First-principles data

* LiLa2FeO6 (R-3), -1.2% biaxial strain in the (0001) plane: DFT-r2SCAN unit-cell parameter a 5.385 angstrom, unit cell dimension c 13.19 angstrom, D_calc 6.568 g/cm³, mean nearest-neighbor separation 1.979 angstrom, minimum distance from O to its nearest neighbors 1.839 angstrom, largest O–ligand distance in the first coordination shell 1.996 angstrom
* ordered Sc₀.₂₅Al₀.₂₅In₀.₅N (P2/m, #10), +1% isotropic strain within the (001) plane: DFT-PBE unit-cell parameter a 5.580 angstrom, length of lattice vector b 3.234 angstrom, unit cell dimension c 5.513 angstrom, D_calc 6.340 g/cm³, mean nearest-neighbor separation 2.210 angstrom, minimum distance from In to its nearest neighbors 2.296 angstrom
* Mo5 N8 Nb3 (Cm, #8), under uniaxial strain of -0.8% in the [100] direction: DFT-PBE unit-cell parameter a 9.908 angstrom, length of lattice vector b 5.820 angstrom, unit cell dimension c 5.740 angstrom, D_calc 8.736 g/cm³, mean nearest-neighbor separation 2.187 angstrom, minimum distance from N to its nearest neighbors 2.177 angstrom
* HgZn3Se2Te2 (Pmm2): DFT-r2SCAN unit-cell parameter a 4.233 angstrom, length of lattice vector b 4.255 angstrom, unit cell dimension c 12.07 angstrom, D_calc 6.185 g/cm³, mean nearest-neighbor separation 2.554 angstrom, minimum distance from Hg to its nearest neighbors 2.682 angstrom
* Cr2 I1 P1 (Pmn2₁, #31), under uniaxial strain of +2% in the [001] direction: DFT-PBE unit-cell parameter a 3.745 angstrom, length of lattice vector b 6.657 angstrom, unit cell dimension c 6.442 angstrom, D_calc 5.415 g/cm³, mean nearest-neighbor separation 2.563 angstrom, minimum distance from Cr to its nearest neighbors 2.400 angstrom
* ordered Sc₀.₅In₀.₅N (P4/mmm, #123), pressure: 1.5 GPa: DFT-PBE unit-cell parameter a 3.246 angstrom, unit cell dimension c 4.645 angstrom, D_calc 6.370 g/cm³, mean nearest-neighbor separation 2.296 angstrom, minimum distance from In to its nearest neighbors 2.296 angstrom, largest In–ligand distance in the first coordination shell 2.322 angstrom
* ordered PtSn₀.₅Si₀.₅ (Pmn2₁, #31): DFT-r2SCAN unit-cell parameter a 3.601 angstrom, length of lattice vector b 6.288 angstrom, unit cell dimension c 6.111 angstrom, D_calc 12.89 g/cm³, mean nearest-neighbor separation 2.538 angstrom
* wolframite NiWO₄, under uniaxial strain of -1.2% in the [100] direction: DFT-PBE unit-cell parameter a 4.559 angstrom, length of lattice vector b 5.739 angstrom, unit cell dimension c 4.977 angstrom, D_calc 7.818 g/cm³, mean nearest-neighbor separation 1.896 angstrom, minimum distance from Ni to its nearest neighbors 2.039 angstrom; vs experimental value: NiWO4 (P2/c): a = 4.6, b = 5.666, c = 4.912 Å (powder X-ray diffraction, on the paper's own axes)